DFT results

LDA gives the point defect Cl_Se (next to 3 Sb) in hexagonal SbVSe4 (#187) (6.25% Cl) a density of states within about 0.4 eV of the Fermi energy of 0.584 states/eV per atom, an electron spin polarization in an energy window around EF of -13.44 %, a net spin magnetic moment per cell of 3.372 μ_B and a maximum site-projected spin moment of 0.806 μ_B.
LDA predicts that C substituting for N (next to 3 Al) in Al3V3N8 (R3) (12.5% C) (remark: doubtful) has a net spin magnetic moment per cell of 0.000 μ_B and a maximum site-projected spin moment of 0.000 μ_B.
LDA predicts that orthorhombic Hf3ZrO8 (#38) has a calculated widest DOS gap near the Fermi level EF of 4.287 eV and a calculated electronic gap between occupied and empty levels of 4.287 eV.
HSE06@PBE predicts that a (110) thin film of ZnSnSb2 (zinc tin antimonide) (about 9 Å thick, with P for the outermost Sb) has a calculated bandgap energy of 0.75 eV.
r²SCAN gives a neutral Ta-on-Mo antisite in TaMoC2 (P-6m2) (36-atom cell, from the pure elements) a formation energy of 0.02 eV.
rev-vdW-DF2 predicts that a (10-10)-oriented hexagonal close-packed osmium surface (11.8 Å film) has a calculated bandgap energy of 0.00 eV. When bulk Os (P63/mmc) is measured, the band gap is 0 eV (a metal, no gap).
PBE+D3 gives the point defect Ge_Sb (site 1 of 2) in trigonal Ga3SbAs2 (#156) (12.5% Ge) a calculated electronic gap between occupied and empty levels of 0.000 eV.
GGA-PBEsol predicts that the point defect C_B (next to 2 B) in orthorhombic CoNiB2 (#38) (25% C) has a unit-cell parameter a of 2.884 Å, a b lattice parameter of 2.997 Å, a c lattice constant of 7.079 Å, a ⟨dNN⟩ (dopant site, 2-fold coordination) of 1.648 Å and a relative variation of the volume per atom of -0.764 %.